compound	space group	system	theory	remark	result	expt.
monoclinic CuGe2As3	Cc, monoclinic	(010) surface plane, slab thickness = 17.8 Å	r²SCAN+D3(BJ)-ATM+SOC	doubtful: it includes the strain energy of another functional's geometry	surface energy 0.86 J/m²	-
tetragonal AgCuCdSiTe4	I-4, tetragonal	vanadium on the Si site, 1 out of 5	HSE06	-	computed gap between filled and empty levels 0.981 eV; net spin moment of the cell 1 μB; largest spin moment on one atom 1.813 μB	-
rhombohedral VGaO2	R-3m, rhombohedral	(11-20) surface plane, slab thickness = 6.9 Å	PBEsol	-	work function 3.95 eV	-
tetragonal Sr5MgIn4	P4/mmm, tetragonal	-	PBEsol	-	bulk modulus 29 GPa	-
CsCl-type SmTl	-	(110) surface plane, slab thickness = 5.5 Å	PBEsol	-	mean distance to the nearest neighbour 3.317 Å; distance between the film's outermost nuclei 2.985 Å; shortest distance between two atoms 3.317 Å	-
tetragonal HfTa4Nb5	P4/mmm, tetragonal	(101) surface plane, slab thickness = 9.7 Å	rev-vdW-DF2	-	work function 3.93 eV	-
monoclinic InGa3AsSb3	Cm, monoclinic	(010) surface plane, slab thickness = 8.3 Å	PBEsol	-	surface energy 0.43 J/m²	-
monoclinic Ca6Sc2N2BiSb3	C2, monoclinic	-	r2SCAN	-	density 4.501 g/cm³; mean distance to the nearest neighbour 2.623 Å; lattice constant a 6.547 Å; lattice constant b 16.07 Å; lattice constant c 6.547 Å; β of the conventional cell 92.62 °	-
orthorhombic ordered InP0.125As0.875	Amm2, orthorhombic	Fe_In center (site 3 of 5), 1 out of 16	HSE06	-	computed widest gap near the Fermi level 0.575 eV; computed gap between filled and empty levels 0.575 eV; net spin moment of the cell 5 μB; largest spin moment on one atom 3.829 μB	-
orthorhombic K3AuSn4	Pmmn, orthorhombic	He_i⁰ center, 32-site supercell, all Δμ = 0 relative to the elemental phases	r²SCAN+rVV10	-	defect formation energy 0.23 eV	-
rhombohedral Zr7CrN8	R-3m, rhombohedral	Cr_Zr⁰ center (site 1 of 4), 48-site supercell, all Δμ = 0 relative to the elemental phases	PET-OMat-S (machine-learned potential)	-	defect formation energy 3.41 eV	-
Pd2Ni2Zn3	R-3m	(10-11) surface, 10.5 Å film	r2SCAN	-	surface energy 1.59 J/m²	-
hexagonal Ni3In	-	(0001) surface plane, slab thickness = 4.2 Å	HSE06	-	computed band gap 0.00 eV	bulk Ni3In (P63/mmc): band gap = 0 eV (a metal, no gap)
hexagonal LaCuIn	P-62m, hexagonal	(10-10) surface plane, slab thickness = 19.3 Å	r2SCAN	-	surface energy 1.13 J/m²	-
monoclinic Ga4NP2As	Cm, monoclinic	Se_P center (site 2 of 2), 1 out of 8	TM	doubtful: it includes the strain energy of another functional's geometry	substitution energy 0.08 eV	-
tetragonal Zr4In2N	I4_1/amd, tetragonal	(101) surface plane, slab thickness = 8.7 Å	HISS	doubtful: it includes the strain energy of another functional's geometry	surface energy 1.86 J/m²	-
orthorhombic La2Cu3Ge	Fmmm, orthorhombic	V_Ge⁰ center, 36-atom host supercell	r2SCAN	-	density of states within about 0.4 eV of the Fermi level 0.641 states/eV per atom	-
tetragonal Mn2FeNi	I-4m2, tetragonal	(100) surface plane, slab thickness = 5.2 Å	r2SCAN	-	net moment 2.97 μB per atom	-
cubic TiNbVIr	F-43m, cubic	-	MACE-MPA-0 (machine-learned potential)	-	bulk modulus 242 GPa	-
cubic Mg2AuAg	Fm-3m, cubic	(110) surface plane, slab thickness = 13.8 Å	r²SCAN+SOC	-	computed band gap 0.00 eV	-
orthorhombic Bi6O3GeS5	Cmme, orthorhombic	pair arrangement: intermediate	LDA	doubtful: the moment doesn't fit the electron count, so bands are partly filled on this k-mesh	net spin moment of the cell 1.42 μB; largest spin moment on one atom 0.366 μB	-
monoclinic CdHgZn3Te5	Cm, monoclinic	(010) surface plane, slab thickness = 6.6 Å	PBEsol+D3(BJ)	-	electron affinity 3.71 eV	-
rhombohedral Bi6MoO12	R-3, rhombohedral	S_O center (next to 2 Bi), 1 out of 24	HSE06	-	lattice constant a 11.12 Å; lattice constant c 9.406 Å; mean distance from the doped site to its 2 nearest neighbours 2.634 Å	-
cubic TaPtCuZn	F-43m, cubic	-	r2SCAN	-	density of states within about 0.2 eV of the Fermi level 0.306 states/eV per atom; mean Fermi velocity 3.069 10⁵ m/s	-
trigonal Ca6SbP5	P31m, trigonal	-	LDA	-	energy of formation -1.10 eV per atom	-
cubic TiMn2Sb	Fm-3m, cubic	-	SOGGA	-	density of states within about 0.4 eV of the Fermi level 0.817 states/eV per atom; spin polarisation near the Fermi level -49.59 %; largest spin moment on one atom 0.606 μB	-
tetragonal TaMn4Al3	P4/mmm, tetragonal	(110) surface plane, slab thickness = 8.5 Å	PBEsol	-	work function 4.75 eV	-
tetragonal V5IrGa2	I4/mmm, tetragonal	-	mBEEF	-	density of states within about 0.4 eV of the Fermi level 1.062 states/eV per atom	-
Pt2PdIn4	R-3m	-	PBEsol	-	density of states within about 0.2 eV of the Fermi level 0.449 states/eV per atom; shear modulus (Hill average) 17.19 GPa; Young's modulus (Hill average) 48.94 GPa; elastic constant C11 111.0 GPa; elastic constant C12 101.4 GPa; elastic constant C13 98.37 GPa	-
1T-tin diselenide	-	P_Sn center, 1 out of 9	r²SCAN+D3(BJ)	-	lattice constant a 3.788 Å; lattice constant c 6.223 Å; mean distance from the doped site to its 6 nearest neighbours 2.565 Å; change in volume per atom -1.984 %	-
In2Ga2STe5	Cm	neutral Ga interstitial, 30-atom cell, from the pure elements	LDA	doubtful: it includes the strain energy of another functional's geometry	defect formation energy 0.50 eV	-
tetragonal Ca5RhPd4	P4/mmm, tetragonal	(110) surface plane, slab thickness = 9.9 Å	r2SCAN	-	computed band gap 0.00 eV	-